When trigonal Sr2GeMnO6 [P-3m1] (at 1.5 GPa) is calculated with PBEsol0 (remark: not the ground state), the theoretical band gap is 4.65 eV.

We ran HSEsol on orthorhombic BaSnTi2O6 [Pmm2] and found that its theoretical smallest direct gap is 3.382 eV.

We ran DFT-LDA on L12 Pt3In (remark: doubtful) and found that its density of states within about 0.2 eV of the Fermi level is 0.719 states/eV per atom and its mean Fermi velocity is 4.059 10⁵ m/s.

We ran DFT (PBEsol) on rhombohedral InGaO3 [R-3] (-1.2% biaxial strain in the (0001) plane) and found that its theoretical band gap is 1.78 eV. As measured, unstrained InGaO3 (β-Ga2O3 type, C2/m) has a band gap of 3.3 eV (approximate).

When tetragonal TiHfCN [P4/mmm] (+2% biaxial strain in the (001) plane, other dimensions held) is calculated with DFT (PBE), the lowest optical phonon at the zone centre (negative if imaginary) is 189.8 cm⁻¹.

When monoclinic GaAl2BN4 [Cm] is calculated with PET-OMat-S (machine-learned potential), the lowest optical phonon at the zone centre (negative if imaginary) is 82.68 cm⁻¹.

When CuMgS2 [P-4m2] is calculated with DFT (PBE), the density of states within about 0.2 eV of the Fermi level is 0.812 states/eV per atom and the mean Fermi velocity is 2.513 10⁵ m/s.

When w-boron nitride [P6_3mc] is calculated with GW (G₀W₀@PBEsol), the theoretical band gap is 6.74 eV. Experiment gives BN (hexagonal, P63/mmc) a band gap of 6.0 eV.

When PX-phase lead(II) titanate is calculated with PET-OMat-S (machine-learned potential), the volume is 15.4 Å³ per atom. As measured, it has a volume of 14.65 Å³/atom (293 K, diffraction).

When hexagonal SrZrRu6Si4 [P6/mmm] (at 2 GPa) is calculated with DFT-LDA, the density of states within about 0.4 eV of the Fermi level is 0.826 states/eV per atom.

We ran DFT (PBEsol) on vacancy-ordered double perovskite Cs2PtCl6 [Fm-3m] (+0.75% biaxial strain in the (001) plane) and found that its mean electron effective mass is 0.84 electron masses.

When tetragonal HfNbN2 [P4/mmm] is calculated with DFT-LDA (remark: doubtful), the mean Fermi velocity is 8.525 10⁵ m/s.

We ran r2SCAN meta-GGA on tetragonal Ta2VC3 [I4/mmm] and found that its density of states within about 0.2 eV of the Fermi level is 0.379 states/eV per atom.

When tetragonal HgZn2Sn3P6 [P-4m2] (-1% biaxial strain in the (110) plane) is calculated with DFT (PBE), the lattice constant a is 4.086 Å, the lattice constant c is 17.24 Å, the density is 5.040 g/cm³, the mean distance to the nearest neighbour is 2.473 Å, the shortest distance from Zn to its first shell of neighbours is 2.397 Å and the longest distance from Zn to its first shell of neighbours is 2.397 Å.

When trigonal ZnGeN2 (zinc germanium dinitride) [P3m1] is calculated with PET-OMat-S (machine-learned potential), the volume is 12.0 Å³ per atom. In experiments on ZnGeN2 (Pna21), the volume is 11.40 Å³/atom (diffraction).

When TaW2N3 [R32] (+1% biaxial strain in the (0001) plane) is calculated with TPSS, the density of states within about 0.2 eV of the Fermi level is 0.474 states/eV per atom.

When CaNi2Si2 [I4/mmm] is calculated with DFT (PBE), the density is 4.584 g/cm³, the mean distance to the nearest neighbour is 2.469 Å, the lattice constant a is 4.004 Å, the lattice constant c is 9.654 Å and the mean distance from the Ca site to its 16 nearest neighbours is 3.117 Å. In experiments on it, a = 3.987, c = 9.672 Å (diffraction).

When L21 NbFe2Al is calculated with SevenNet-0 (machine-learned potential) (remark: without LO-TO splitting), the highest zone-center phonon frequency is 304 cm⁻¹.

We ran r2SCAN meta-GGA on rhombohedral WNbC2 [R-3m] and found that its theoretical band gap is 0.00 eV.

We ran r2SCAN+rVV10 on PbGe [F-43m] (+0.8% uniaxial strain along [111]) and found that its density of states within about 0.2 eV of the Fermi level is 0.141 states/eV per atom, its energy relative to the unstrained cell is 0.459 meV/atom and its uniaxial stress, positive in tension is 0.593 GPa.

When monoclinic KLaPdO3 [C2/m] (+1.6% biaxial strain in the (010) plane) is calculated with DFT (PBE), the lattice constant a is 13.72 Å, the lattice constant b is 3.978 Å, the lattice constant c is 7.748 Å, the density is 5.416 g/cm³, the mean distance to the nearest neighbour is 2.239 Å and the shortest distance from Pd to its first shell of neighbours is 2.011 Å.

When rock-salt RbBr [Fm-3m] (at 3 GPa) is calculated with PW91+SOC, the hole mass (harmonic mean over directions) is 1.113 m_e.

We ran DFT (PBE) on monoclinic ScInSi2O7 [C2] and found that its volume is 12.1 Å³ per atom.

When rhombohedral ordered Ge0.125Si0.875 [R3] (-1.5% biaxial strain in the (0001) plane) is calculated with DFT (PBEsol) (remark: doubtful), the density of states within about 0.2 eV of the Fermi level is 0.128 states/eV per atom.

When hexagonal YN (yttrium(III) nitride) [P-6m2] is calculated with DFT (PBE), the volume is 14.9 Å³ per atom. When YN (Fm-3m) is measured, the volume is 14.65 Å³/atom (diffraction).

When monoclinic H2CdGeO4 [Pm] (+1% biaxial strain in the (001) plane, other dimensions held) is calculated with DFT (PBEsol), the hole mass (harmonic mean over directions) is 1.517 m_e.

We ran SevenNet-0+D3(BJ) (machine-learned potential) on trigonal ordered Ga0.75In0.25N [P3m1] (remark: without LO-TO splitting) and found that its highest zone-center phonon frequency is 669 cm⁻¹.

We ran EAM (force field) on D022 tantalum trialuminide (+1% uniaxial strain along [001]) and found that its volume is 16.9 Å³ per atom. As measured, unstrained TaAl3 (I4/mmm) has a volume of 15.75 Å³/atom (293 K, diffraction).

When orthorhombic Ta3VSe10 [Amm2] (at 1.5 GPa) is calculated with DFT (PBEsol) (remark: doubtful: the gap is so narrow that the bands may be crossed or inverted), the theoretical smallest direct gap is 0.083 eV.

We ran PET-MAD-S 1.6+D3(BJ) (machine-learned potential) on rhombohedral Sb2SSeTe [R3m] (remark: without LO-TO splitting) and found that its highest zone-center phonon frequency is 210 cm⁻¹.

When trigonal SbGa3Al2N6 [P3m1] is calculated with DFT (PBEsol), the density of states within about 0.4 eV of the Fermi level is 0.203 states/eV per atom.

We ran PET-OMat-S (machine-learned potential) on rutile hafnium(IV) oxide (+1.5% biaxial strain in the (001) plane) (remark: without LO-TO splitting) and found that its highest zone-center phonon frequency is 747 cm⁻¹. Measurements on unstrained HfO2 (P21/c) find a highest zone-centre phonon of 773 cm⁻¹ (Raman scattering).